HSE gives Y6TeO12 (R-3) a calculated smallest direct gap of 5.109 eV.
r²SCAN predicts that B3N2P (I-4m2) (+1.5% biaxial strain in the (110) plane) has a calculated smallest direct gap of 1.961 eV.
As measured, unstrained Ga2O3 (β, C2/m) has a smallest direct gap of 4.9 eV (ARPES). DD-r2SCANH gives Ga2O3 (Pbcn) (uniaxially strained by +1% along [001]) a calculated smallest direct gap of 5.530 eV.
HSE06@PBE gives rosiaite-type CaSb2O6 (biaxially strained by -4.5% in the (0001) plane, cell otherwise fixed) a calculated smallest direct gap of 5.833 eV.
TASK gives Sn2MgBeP4 (I-42m) a calculated smallest direct gap of 1.598 eV.
r²SCAN gives YLiRb2Br6 elpasolite a calculated smallest direct gap of 4.587 eV.
r2SCAN+rVV10 gives GeSiC3 (R-3m) a calculated smallest direct gap of 0.848 eV.
WC predicts that Mg2ZnO3 (I4/mmm) (-1.6% uniaxial strain along [001]) has a calculated smallest direct gap of 3.471 eV.
rSCAN gives NaNCO (R3m) a calculated smallest direct gap of 5.102 eV.
HSE gives Ga6InP5As2 (R3m) a calculated smallest direct gap of 1.234 eV.
MN12-SX predicts that AuScO2 (R-3m) has a calculated smallest direct gap of 3.125 eV.
BEEF-vdW predicts that Zr2Te3SeCl4 (Cm) (under +3% shear between [100] and [010]) has a calculated smallest direct gap of 0.818 eV.
HSE predicts that Cd2Sn2S3Se (Cm) (on the lattice of Sn2Pb2S3Se) has a calculated smallest direct gap of 1.343 eV.
r2SCAN0 predicts that BiAlCd2O6 (R3) has a calculated smallest direct gap of 2.909 eV.
GFN1-xTB (tight binding) predicts that B2NP (P3m1) (+3% (11-20) biaxial strain) has a calculated smallest direct gap of 0.425 eV.
HSE gives Zn3AgKO4 (Cm) a calculated smallest direct gap of 1.746 eV.
WC predicts that Al4GaN5 (Immm) has a calculated smallest direct gap of 3.393 eV.
LAK predicts that CaCu2GeS4 (I222) has a calculated smallest direct gap of 1.926 eV.
HSE predicts that NaK2RbBr4 (P2/m) (+3% (001) biaxial strain) has a calculated smallest direct gap of 5.166 eV.
HSE predicts that Si2CSn (Fmm2) (+2.4% (001) biaxial strain) has a calculated smallest direct gap of 0.353 eV.
WC predicts that Mg2AsH (R-3m) (lattice fixed to that of Mg2PH) has a calculated smallest direct gap of 2.325 eV.
HSE gives GeSi2 (I-4m2) (-3% (001) biaxial strain) a calculated smallest direct gap of 1.335 eV.
Measurements on Hf3N4 (cubic Th3P4 type, I-43d) find a band gap of 1.8 eV (nearly direct; spectroscopy combined with theory, soft X-ray spectroscopy). HSE predicts that Hf3N4 (R-3m) has a calculated smallest direct gap of 2.534 eV.
SG4 gives Ba2BN2Cl (R-3m) a calculated smallest direct gap of 3.095 eV.
As measured, GaInP2 (R3m) has a band gap of 1.8 eV (spontaneously ordered sample, approximate value). TASK predicts that CuPt-ordered GaInP2 (R3m) has a calculated smallest direct gap of 1.736 eV.
When TiZrO4 (alloy, Pbcn) is measured, the band gap is 3.65 eV (diffuse reflectance at room temperature). HSE gives TiZrO4 (Pc) a calculated smallest direct gap of 4.694 eV.
WC gives Sr4Ba3O7 (Immm) a calculated smallest direct gap of 2.377 eV.
When unstrained TiMgO3 (R-3) is measured, the band gap is 3.7 eV (298 K). PBEsol+U predicts that ilmenite-type TiMgO3 (+3% (11-20) biaxial strain) has a calculated smallest direct gap of 3.926 eV.
r2SCAN0 gives ZnSnS2 (R3m) a calculated smallest direct gap of 2.551 eV.
Measurements on ZnSe (F-43m) find a band gap of 2.7 eV (p-type). HSEsol predicts that zinc-blende ZnSe (uniaxially strained by +3% along [110]) has a calculated smallest direct gap of 2.145 eV.
As measured, unstrained Te (P3121) has a band gap of 0.33 eV (298 K). GW (G0W0 from r2SCAN) gives Te (P3121) (uniaxially strained by +0.5% along [0001]) a calculated smallest direct gap of 1.031 eV.
GGA-PBEsol gives Sn2Ge3S2Te3 (Cm) (uniaxially strained by -0.5% along [100]) a calculated smallest direct gap of 0.282 eV.